DFT results

SnNi3O5 (C2) was studied in r2SCAN+U+rVV10, where its volume equals 10.5 Å³/atom. Within DFT-r2SCAN, Ir5Ta3Sc2 (P21/m) is found to have a volume of 16.3 Å³/atom. BaLa5Ir3 (Pnma) was studied in DFT-r2SCAN, where its volume equals 35.0 Å³/atom. K9MnGa4O14H4F4 (C222) was studied in DFT-r2SCAN, where its volume equals 15.8 Å³/atom. In2Be3O4 (P63/mmc) was studied in DFT-r2SCAN, where its volume equals 15.2 Å³/atom. Nb5Sr4O15 (C2/m) was studied in DFT-r2SCAN, where its volume equals 13.4 Å³/atom. Ta2VO6 (P42/mnm) was studied in r2SCAN+U, where its volume equals 11.6 Å³/atom. As measured, Ta2VO6 (P42/mnm) has a volume of 11.05 Å³/atom (diffraction). MoIn2O3 (P3) was studied in DFT-r2SCAN, where its volume equals 15.2 Å³/atom. Within r2SCAN+rVV10, Au3W2P5 (Pm) (non-spin-polarized) is found to have a volume of 15.9 Å³/atom. Sr5V6O18 (Cmmm) was studied in DFT-r2SCAN, where its volume equals 11.4 Å³/atom. Within DFT-r2SCAN, CrHf4C3P2 (P-3m1) is found to have a volume of 13.9 Å³/atom. Rh2Nb2B3 (Cmc21) was studied in DFT-r2SCAN, where its volume equals 11.4 Å³/atom. CdTe (Pbca) was studied in HSEsol, where its volume equals 35.7 Å³/atom. When CdTe (F-43m) is measured, the volume is 34.01 Å³/atom (diffraction). Ti4Cu11Zn (Pm-3m) was studied in DFT-r2SCAN, where its volume equals 12.7 Å³/atom. Within r2SCAN+rVV10, SiO2 (I-43m) is found to have a volume of 18.4 Å³/atom. As measured, SiO2 (P3121) has a volume of 12.56 Å³/atom (diffraction). FeMn (Pnma) was studied in DFT-PBEsol, where its volume equals 10.0 Å³/atom.